Zn4(C2O4)(PO4)2·2H2O (P21/c): calculated and measured properties

Volume. Calculations give 9.88 Å³/atom with r2SCAN+rVV10. In the lab it is 10.17 Å³/atom (293 K, diffraction).